DFT results

compound & space group & case & method & remark & result & experimental value \\
\hline
AgBiCr$_{2}$O$_{8}$ & I-4 & - & DFT-PBEsol & - & lattice parameter a 5.044 angstrom; c-axis lattice parameter 11.54 angstrom; density 6.212 g/cm³; average distance from each atom to its closest neighbor 1.792 angstrom; shortest Ag nearest-neighbour distance 2.458 angstrom; distance from silver to the furthest atom in its first coordination sphere 2.466 angstrom & a = 5.106, c = 11.909 Å (diffraction) \\
TiTaS$_{4}$ & Cmmm & - & DFT-PBEsol & - & density 5.102 g/cm³; average distance from each atom to its closest neighbor 2.378 angstrom; lattice parameter a 8.279 angstrom; cell parameter along the b axis 8.429 angstrom; c-axis lattice parameter 3.331 angstrom; average distance from the S site to its 3 nearest neighbors 2.412 angstrom & - \\
perovskite potassium nickel trifluoride & - & +1.6% biaxial strain in the (001) plane & DFT-PBE & doubtful & mean atomic volume 13.4 Å3/atom & - \\
Gd$_{2}$Pd$_{7}$Si$_{3}$ & P6/mmm & - & PBE+U & - & lattice parameter a 5.562 angstrom; c-axis lattice parameter 15.76 angstrom & - \\
cubic cesium lead tribromide & - & +1.2% uniaxial strain along [110] & CHGNet 0.3.0 (machine-learned potential) & - & mean atomic volume 43.9 Å3/atom & unstrained CsPbBr3 (Pm-3m): volume 40.45 Å³/atom (diffraction) \\
AlBP$_{2}$ & P-6m2 & - & HSE06@PBE & - & calculated bandgap energy 1.34 eV & - \\
Li$_{2}$InSn & P6$_{3}$/mmc & at 2 GPa & DFT-PBEsol & - & N(E) within ~0.2 eV of E$_{F}$ 0.513 states/eV per atom & - \\
Be2NiCdAl2 & Pm & at 12 GPa & DFT (r2SCAN) & - & N(E) within ~0.4 eV of E$_{F}$ 0.334 states/eV per atom & - \\
Ta$_{3}$NbO$_{10}$ & Pm & +1.5% uniaxial strain along [001] & PET-OMat-S (machine-learned potential) & - & ΔE vs. the undeformed cell 2.157 meV/atom; uniaxial stress (tension positive) 3.238 GPa & - \\
L12 VPd$_{3}$ & - & - & SCAN & without LO-TO splitting & highest phonon wavenumber at q = 0 (without LO–TO splitting) 214 cm⁻¹ & - \\
PbSiGe$_{2}$ & P3m1 & -2.25% uniaxial strain along [0001] & DFT-PBE & - & mean atomic volume 26.9 Å3/atom & - \\
GeZr$_{2}$O$_{6}$ & Immm & - & DFT-PBE & - & formation energy -2.49 eV per atom & - \\